Simulation summary

PBE predicts that Li2MgSi2O6 (R-3) (at 6 GPa) has a volume of 9 Å3/atom.
PET-OMat-S (machine-learned potential) gives KCo2Hg9 (P6/mmm) a volume of 25 Å3/atom.
MACE-MPA-0 (machine-learned potential) gives wurtzite LaN (P63mc) (remark: doubtful: it relaxed to a cell whose proportions differ from the given one's by over 8%) a volume of 22 Å3/atom. In experiments on LaN (Fm-3m), the volume is 18.30 Å³/atom (diffraction).
PET-OMat-S (machine-learned potential) predicts that MgCo2Sn2S2 (C2/m) (-3% biaxial strain in the (001) plane) has a volume of 17 Å3/atom.
PBEsol predicts that BeHg3Zn2S6 (Cm) has a volume of 21 Å3/atom.
rev-vdW-DF2 gives Pt (Fm-3m) a volume of 15 Å3/atom. Experiment gives Pt (Fm-3m) a volume of 15.08 Å³/atom (diffraction).
PW91 predicts that theta-Ga2Cu (P4/mmm) has a volume of 17 Å3/atom. In experiments on it, the volume is 15.59 Å³/atom (diffraction).
PBE predicts that Si5C4Ge (Cm) has a volume of 12 Å3/atom.
LDA gives GaBP2 (P-6m2) a volume of 19 Å3/atom.
AM05 predicts that TiW3N2 (Imm2) has a volume of 12 Å3/atom.
MACE-MPA-0 (machine-learned potential) gives GaSc3AlN5 (R3m) a volume of 11 Å3/atom.
SevenNet-0 (machine-learned potential) gives ordered PtSi0.5Ge0.5 (Pmc2_1) a volume of 16 Å3/atom.
EAM (force field) gives PdPb4 (Ccce) (+1% uniaxial strain along [010]) a volume of 29 Å3/atom.
PBEsol gives PdAuSn8 (C222) (+0.8% biaxial strain in the (010) plane) a volume of 24 Å3/atom.
PBE+D3(BJ) gives TaNb3S4Se4 (P3m1) a volume of 20 Å3/atom.
PBEsol predicts that PrBi2O4I (P4/mmm) has a volume of 19 Å3/atom. In the lab, PrBi2O4I (P4/mmm) shows a volume of 18.94 Å³/atom (diffraction).
PBE predicts that Pd2BiSb (P-6m2) has a volume of 22 Å3/atom.
r²SCAN predicts that RbCu4Te3 (P4/mmm) has a volume of 24 Å3/atom.
PBEsol predicts that Ge3N4 (P31c) has a volume of 12 Å3/atom.
PBE predicts that Na2PbSnO4 (P-6m2) has a volume of 17 Å3/atom.
PBE predicts that Mg2ZnO3 (P-3m1) (+1% uniaxial strain along [0001]) has a volume of 10 Å3/atom.
PBEsol gives ordered Ta0.5Nb0.5P (Imm2) (+3% biaxial strain in the (100) plane) a volume of 16 Å3/atom.
MACE-MPA-0 (machine-learned potential) predicts that VNbO4 (I-4m2) (-0.5% biaxial strain in the (001) plane) has a volume of 13 Å3/atom.
EAM (force field) gives Pd2Au (Cmcm) (at 4 GPa) a volume of 15 Å3/atom.